Ti4CoPd in Cmmm was studied in r2SCAN meta-GGA, where its density equals 6.564 g/cm³, its mean distance to the nearest neighbour equals 2.655 Å, its lattice constant a equals 4.301 Å, its lattice constant b equals 9.787 Å, its lattice constant c equals 4.290 Å and its mean distance from the Co site to its 12 nearest neighbours equals 2.784 Å.
Within r2SCAN meta-GGA, Mg2AsCl in P4/mmm is found to have a density of 3.277 g/cm³, a mean distance to the nearest neighbour of 2.592 Å, a lattice constant a of 3.942 Å, a lattice constant c of 5.183 Å and a mean distance from the Mg site to its 6 nearest neighbours of 2.722 Å.
Within r2SCAN+D3(BJ), AlPS4 in P222 is found to have a density of 2.058 g/cm³, a mean distance to the nearest neighbour of 2.084 Å, a lattice constant a of 5.620 Å, a lattice constant b of 5.623 Å and a shortest distance from Al to another atom of 2.240 Å. Experimentally, AlPS4 (P222) has a = 5.61, b = 5.67, c = 9.05 Å (diffraction, on the paper's own axes).
TiW2CN2 in Amm2 was studied in r2SCAN meta-GGA, where its density equals 12.43 g/cm³, its mean distance to the nearest neighbour equals 2.157 Å, its lattice constant a equals 2.809 Å, its lattice constant b equals 2.897 Å, its lattice constant c equals 14.95 Å and its mean distance from the Ti site to its 6 nearest neighbours equals 2.199 Å.
Within DFT (PBEsol), DyIrSi3 in I4mm is found to have a density of 8.693 g/cm³, a mean distance to the nearest neighbour of 2.474 Å, a lattice constant a of 4.137 Å, a lattice constant c of 9.797 Å and a mean distance from the Dy site to its 17 nearest neighbours of 3.198 Å.
Within r2SCAN meta-GGA, Li2CdTiO4 in I-4 is found to have a density of 4.056 g/cm³, a mean distance to the nearest neighbour of 1.914 Å, a lattice constant a of 4.581 Å, a lattice constant c of 9.291 Å and a mean distance from Li to its 4 nearest neighbours of 2.003 Å.
Within r2SCAN meta-GGA, BaSiSe3 in C2/m is found to have a density of 4.578 g/cm³, a mean distance to the nearest neighbour of 2.469 Å, a lattice constant a of 11.45 Å, a lattice constant b of 9.452 Å, a lattice constant c of 5.402 Å and a β of the conventional cell of 93.33 °.
ZnSnS2 in C2/m was studied in r2SCAN meta-GGA, where its density equals 4.968 g/cm³, its mean distance to the nearest neighbour equals 2.594 Å, its lattice constant a equals 12.60 Å, its lattice constant b equals 3.803 Å, its lattice constant c equals 7.034 Å and its β of the conventional cell equals 99.96 °.
Au4PdIn in C2/m was studied in r2SCAN meta-GGA, where its density equals 15.91 g/cm³, its mean distance to the nearest neighbour equals 2.868 Å, its lattice constant a equals 5.078 Å, its lattice constant b equals 8.857 Å, its lattice constant c equals 5.003 Å and its β of the conventional cell equals 110.6 °.
Within r2SCAN+D3(BJ), Si2TeS3 in Cm is found to have a density of 2.787 g/cm³, a mean distance to the nearest neighbour of 2.197 Å, a lattice constant a of 11.78 Å, a lattice constant b of 5.699 Å, a lattice constant c of 5.603 Å and a β of the conventional cell of 117.5 °.
Within HSE06 hybrid DFT, Sn2TiO4 in P-3m1 is found to have a density of 4.884 g/cm³, a mean distance to the nearest neighbour of 2.015 Å, a lattice constant a of 6.889 Å, a lattice constant c of 5.778 Å and a mean distance from the Sn site to its 6 nearest neighbours of 2.522 Å.
Within r2SCAN meta-GGA, Ti4Si3Pd in P4/mmm is found to have a density of 5.462 g/cm³, a mean distance to the nearest neighbour of 2.690 Å, a lattice constant a of 5.408 Å, a lattice constant c of 3.973 Å and a mean distance from the Pd site to its 12 nearest neighbours of 2.749 Å.
Within r2SCAN+rVV10, Zr2SnS6 in P-3m1 is found to have a density of 3.976 g/cm³, a mean distance to the nearest neighbour of 2.568 Å, a lattice constant a of 3.670 Å, a lattice constant c of 17.67 Å and a mean distance from the Zr site to its 6 nearest neighbours of 2.565 Å.
Within r2SCAN meta-GGA, Zn3SnS4 in P4/mmm is found to have a density of 5.018 g/cm³, a mean distance to the nearest neighbour of 2.485 Å, a lattice constant a of 3.766 Å, a lattice constant c of 10.34 Å and a mean distance from the Zn site to its 6 nearest neighbours of 2.620 Å.
WMoRu2 in P4/mmm was studied in DFT (PBEsol) (remark: doubtful), where its density equals 13.84 g/cm³.
WMnIrRh in I-4m2 was studied in r2SCAN meta-GGA (remark: not the ground state), where its density equals 15.51 g/cm³, its mean distance to the nearest neighbour equals 2.697 Å, its lattice constant a equals 3.940 Å, its lattice constant c equals 7.365 Å and its mean distance from the Mn site to its 12 nearest neighbours equals 2.726 Å.
Within r2SCAN meta-GGA, ordered Hf0.5Ti0.5Ta2 in F-43m is found to have a density of 13.60 g/cm³, a mean distance to the nearest neighbour of 2.892 Å, a lattice constant a of 7.742 Å and a mean distance from the Ti site to its 16 nearest neighbours of 3.246 Å.
NaZn2GaO4 in I-42m was studied in HSE06 hybrid DFT, where its density equals 4.825 g/cm³, its mean distance to the nearest neighbour equals 1.934 Å, its lattice constant a equals 4.812 Å, its lattice constant c equals 8.545 Å and its mean distance from Zn to its 4 nearest neighbours equals 1.993 Å.
In2Ga2BNP4 in Cm was studied in HSE06 hybrid DFT, where its density equals 4.728 g/cm³, its mean distance to the nearest neighbour equals 2.110 Å, its lattice constant a equals 12.12 Å, its lattice constant b equals 3.705 Å, its lattice constant c equals 9.266 Å and its β of the conventional cell equals 119.1 °.
Within DFT (PBEsol), BaSnF4 in P4/mmm is found to have a density of 5.203 g/cm³, a mean distance to the nearest neighbour of 2.552 Å, a lattice constant a of 4.218 Å, a lattice constant c of 5.957 Å and a mean distance from the Sn site to its 8 nearest neighbours of 2.537 Å. Measurements on BaSnF4 (tetragonal, P4/nmm) find a density of 5.15 g/cm³ (X-ray density).
Rb2NaCdF6 in Fm-3m was studied in r2SCAN meta-GGA, where its density equals 4.242 g/cm³, its mean distance to the nearest neighbour equals 2.324 Å, its lattice constant a equals 8.699 Å and its mean distance from the Cd site to its 6 nearest neighbours equals 2.124 Å.
GdSnAl3 in I4mm was studied in DFT (PBEsol), where its density equals 5.519 g/cm³, its mean distance to the nearest neighbour equals 2.733 Å, its lattice constant a equals 4.201 Å, its lattice constant c equals 12.17 Å and its mean distance from the Sn site to its 5 nearest neighbours equals 2.790 Å.
Ti3Mg5 in Pmmm was studied in r2SCAN meta-GGA, where its density equals 2.740 g/cm³, its mean distance to the nearest neighbour equals 2.918 Å, its lattice constant a equals 4.066 Å, its lattice constant b equals 4.610 Å, its lattice constant c equals 8.571 Å and its mean distance from the Mg site to its 12 nearest neighbours equals 3.068 Å.
Ti5S2Se6Te2 in P3m1 was studied in rVV10, where its density equals 4.952 g/cm³, its mean distance to the nearest neighbour equals 2.573 Å, its lattice constant a equals 3.592 Å, its lattice constant c equals 30.99 Å and its mean distance from the Ti site to its first shell of neighbours equals 2.576 Å.